First-principles data

TiMo2(010) slab (Fmmm), 4.6 Å thick
functional: GGA-PBE
work function: 4.46 eV

TiPdSi2(010) slab (P2_1/m), 7.0 Å thick
functional: PW91
work function: 4.36 eV

FePCl(100) slab (Pmn2_1), 8.3 Å thick
functional: GGA-PBE
remark: doubtful
work function: 5.20 eV

palladium ditelluride (PdTe2), (10-10) film, approx. thickness 11 Å, I instead of the outermost Te
functional: GGA-PBE
work function: 5.15 eV

MnFeP2Te6, sheet
functional: DFT-LDA
work function: 4.76 eV

InSbTe3 (R3m), sheet, 3-layer
functional: PBE+D3
remark: doubtful
work function: 4.50 eV

α-zirconium(11-20) slab, 9.6 Å thick
functional: r2SCAN+rVV10
work function: 3.16 eV
experiment: Zr (P63/mmc): work function = 4.21 eV (polycrystal, thermionic)

C14 ScMn2(10-10) slab, 8.4 Å thick
functional: RPBE
remark: doubtful
work function: 2.58 eV

Cs2Pt3S2Se2(110) slab (Fmm2), 8.4 Å thick
functional: GGA-PBE
work function: 4.09 eV

TaW(010) slab (Cmmm), 9.2 Å thick
functional: GGA-PBE
work function: 4.75 eV

TiNbSiGe(010) slab (Cm), 5.4 Å thick
functional: r²SCAN
work function: 4.18 eV

As2Sb2S3Te3 (C2/m), (010) surface, 6.0 Å film
functional: GGA-PBE
work function: 4.65 eV

Pt3Ge(010) slab (C2/m), 11.7 Å thick
functional: DFT-LDA
work function: 5.60 eV

FeSbAs (Pmn21), (100) surface, 4.5 Å film
functional: GGA-PBE
remark: doubtful
work function: 4.39 eV

B1 titanium monocarbide(110) slab, 10.7 Å thick
functional: GGA-PBE
work function: 4.04 eV
experiment: work function = 3.7 eV ((110) face)

rocksalt tantalum monocarbide(001) slab, 11.1 Å thick
functional: GGA-PBE
work function: 3.61 eV
experiment: work function = 4.3 eV ((001) face, experiment quoted from Aizawa)